First-principles data

Compound & Symmetry & System & Method & Remark & Result & measured \\
\hline
HfVSi$_2$O$_7$ & C2, No. 5 & at 4.5 GPa & LDA+U & - & maximum site-projected spin moment 2.701 Bohr magnetons & - \\
KAgCdS2 & P2/c & - & DSH+SOC & - & computed energy gap 3.68 eV & KAgCdS2 (alloy, P-3m1): band gap 1.92 eV (diffuse reflectance) \\
sulphur & P4$_2$/mnm, No. 136 & - & r2SCAN+D3(BJ)+SOC & - & average DOS within approximately ±0.2 eV of the Fermi level 0.511 states/eV per atom & - \\
BaHfSb2 & R-3m & - & SevenNet-0 (machine-learned potential) & - & E$_{form}$ -0.75 eV atom⁻¹ & - \\
ScZnAsO & R$\bar{3}$m, No. 166 & - & MACE-MPA-0 (machine-learned potential) & - & E$_{form}$ -1.70 eV atom⁻¹ & - \\
InAlTe$_2$ & Cm, No. 8 & - & r²SCAN & - & E$_{form}$ -0.45 eV atom⁻¹ & - \\
Rb2Zn2H4ClF & I4/mmm & - & rVV10 & - & volume per atom 15.8 Å3/atom & - \\
In$_2$TeS$_4$ & C2/m, No. 12 & - & rVV10 & - & volume per atom 26.7 Å3/atom & - \\
Bi$_3$Sb$_3$WO$_{12}$ & R3, No. 146 & - & r2SCAN+D3(BJ) & - & volume per atom 15.4 Å3/atom & - \\
Zn$_2$GeSiN$_4$ & I$\bar{4}$, No. 82 & -3% biaxial strain in the (001) plane & HSE & - & computed lowest direct band-gap energy E$_{dir}$ 4.283 eV & - \\
HfNb$_2$Mo$_3$ & Cmmm, No. 65 & - & GGA-PBEsol & - & incompressibility 209 GPa & - \\
Ga$_5$AlNP$_5$ & Cm, No. 8 & - & PET-MAD-S 1.6 (machine-learned potential) & - & volume per atom 18.7 Å3/atom & - \\
GaSbSe4 & P-42c & - & EV93 & - & effective mass of electrons 1.51 m0 & - \\
C$_2$H$_6$Zn & P2$_1$/c, No. 14 & - & GLLB-SC & - & computed energy gap 7.25 eV & - \\
CuScSe2 & I-42d & - & GGA-PBEsol & - & minimum optical phonon frequency ω$_{min}$ at the Γ point (imaginary modes negative) 41.25 cm⁻¹ & - \\
Cd$_2$SeS & P3m1, No. 156 & 1 + 1 superlattice & GGA-PBEsol & doubtful: two programs disagree under PBEsol & basal-plane (⊥ c) lattice thermal conductivity at T = 300 K 8.438 W/(m·K) & - \\